crystal  space group  system  measured  method  remark  result
GaAlAsSb  R3m, No. 160  -  -  PET-MAD-S 1.6 (machine-learned potential)  without LO-TO splitting  highest optical phonon frequency at Γ 329 cm^-1
MnFe$_2$  C2/m, No. 12  -  -  PET-OMat-S (machine-learned potential)  doubtful  heat of formation 0.07 eV atom⁻¹
Cd2MoC2  Imm2  -  -  GGA-PBE  doubtful: it includes the strain energy of another functional's geometry  heat of formation 0.96 eV atom⁻¹
wurtzite SiGe  P63mc  -  -  GFN1-xTB (tight binding)  -  Hill-averaged shear modulus G$_H$ 38.13 GPa; polycrystalline Young's modulus (Hill) 97.92 GPa; elastic stiffness constant C$_{11}$ 133.2 GPa; elastic stiffness constant C$_{12}$ 52.18 GPa; elastic stiffness constant C$_{13}$ 39.79 GPa; elastic stiffness constant C$_{33}$ 150.8 GPa
MgZnO$_2$  Cm, No. 8  +4.5% strain along the [001] axis, no transverse cell relaxation  -  r²SCAN  doubtful: it includes the strain energy of another functional's geometry  energy difference ΔE with respect to the unstrained lattice 29.57 meV atom⁻¹
Au4PbSnP4  Amm2  at 1 GPa  -  vdW-DF-cx  -  Fermi-level density of states 0.345 states/eV per atom
PtNiGeSi  Pm, No. 6  +1.5% (001) biaxial strain  -  GGA-PBE  -  longest Pt–neighbour distance in the first coordination sphere 3.004 Å; lattice strain Δd/d$_0$ of the (001) planes -1.555 %
CuNi3Al4  P4/mmm  on the lattice of PtNi3Al4  -  AM05  -  calculated band gap 0.00 eV
InBAlAs3  Cm  -  -  HSE06@PBE  -  calculated E$_g$ (direct) 1.176 eV
Pt2Co3Ni3  P4mm  -  -  SevenNet-l3i5 (machine-learned potential)  -  heat of formation -0.09 eV atom⁻¹
HfW$_2$TiO$_8$  Cmmm, No. 65  +0.5% axial strain in the [001] direction  -  SevenNet-l3i5 (machine-learned potential)  doubtful: it relaxed to a cell whose proportions differ from the given one's by over 8%  V/N 12.0 Å3/atom
Fe4SeTe3  P4mm  -  -  PBE+D3(BJ)  -  V/N 19.6 Å3/atom
GaInB2N4  P4/mmm  -  -  GGA-PBEsol  -  calculated band gap 0.00 eV
KYS$_2$  R$\bar{3}$m, No. 166  -1.5% (0001) biaxial strain  -  GGA-PBE  -  energy difference ΔE with respect to the unstrained lattice 3.816 meV atom⁻¹; ⟨σ$_∥$⟩ (tension positive) -1.587 GPa
copper(II) oxide  P4$_2$/mmc, No. 131  -2.25% (001) biaxial strain  unstrained CuO (C2/c): volume = 9.85 Å³/atom (diffraction)  GGA-PBE  -  V/N 11.0 Å3/atom
InBSbAs  P3m1, No. 156  -  -  GGA-PBE  -  heat of formation 0.24 eV atom⁻¹
SiGe$_3$O$_8$  Immm, No. 71  -1.5% (001) biaxial strain  -  HSE06@PBE  -  calculated band gap 4.61 eV
MnSe  R-3m  at 6 GPa  -  LAK  -  maximum spin magnetic moment on a single atom 4.305 Bohr magnetons
rhombohedral caesium germanium iodide  -  +0.5% (11$\bar{2}$0) biaxial strain  -  GGA-PBEsol  -  lattice strain Δd/d$_0$ of the (11$\bar{2}$0) planes -0.322 %
SnBiSbTe4  -  sheet, +3% biaxial strain in its plane  -  GGA-PBEsol  without LO-TO splitting  highest optical phonon frequency at Γ 152 cm^-1
CsAu$_3$Se$_2$  P$\bar{3}$m1, No. 164  -2.25% (10$\bar{1}$0) biaxial strain  unstrained CsAu3Se2 (P-3m1): volume = 29.64 Å³/atom (diffraction)  RPBE  -  V/N 37.7 Å3/atom
RuCoB  Fmmm, No. 69  -  -  GGA-PBE  -  density of states N(E) averaged over approximately E$_F$ ± 0.2 eV 0.938 states/eV per atom; spin polarisation near the Fermi level -25.15 %; maximum spin magnetic moment on a single atom 1.301 Bohr magnetons
NbSiC$_2$  P3m1, No. 156  -  -  LAK  -  density of states N(E) averaged over approximately E$_F$ ± 0.2 eV 0.312 states/eV per atom
TaIrO4  Pmn21  -  -  GGA-PBE  -  density of states N(E) averaged over approximately E$_F$ ± 0.4 eV 0.351 states/eV per atom
Si$_3$C$_5$  P$\bar{4}$3m, No. 215  -  -  GFN1-xTB (tight binding)  without LO-TO splitting  highest optical phonon frequency at Γ 827 cm^-1
Cs2HfVBr6  P-3m1  -  -  BLYP  -  density of states N(E) averaged over approximately E$_F$ ± 0.2 eV 0.359 states/eV per atom; spin polarisation near the Fermi level -94.37 %; maximum spin magnetic moment on a single atom 1.635 Bohr magnetons
tetragonal rutile stannic oxide  -  +2.4% [100]/[001] shear strain  unstrained SnO2 (rutile, P42/mnm): band gap = 3.7 eV  HSE06@PBE  -  calculated E$_g$ (direct) 2.717 eV
Y2F3Cl3  P-6m2  -  -  GGA-PBEsol  doubtful  V/N 16.6 Å3/atom
Ga$_2$PAs  P3m1, No. 156  in the In$_2$PAs lattice  -  GGA-PBEsol  -  bulk modulus B$_0$ 21 GPa
GaAlN$_2$  R$\bar{3}$m, No. 166  -  -  GGA-PBE  -  volumetric mass density 5.696 g/cm³; mean nearest-neighbour distance 2.071 Å; lattice parameter a 2.951 Å; c 14.46 Å; Ga-site bond length averaged over the 6 nearest neighbours 2.120 Å
TiO2  P6222  -  TiO2 (rutile, P42/mnm): highest zone-centre phonon = 826 cm⁻¹ (B2g, highest Raman-active mode)  GGA-PBEsol  without LO-TO splitting  highest optical phonon frequency at Γ 975 cm^-1
Ga$_2$SbBr  R$\bar{3}$m, No. 166  -  -  GGA-PBE  without LO-TO splitting  highest optical phonon frequency at Γ 139 cm^-1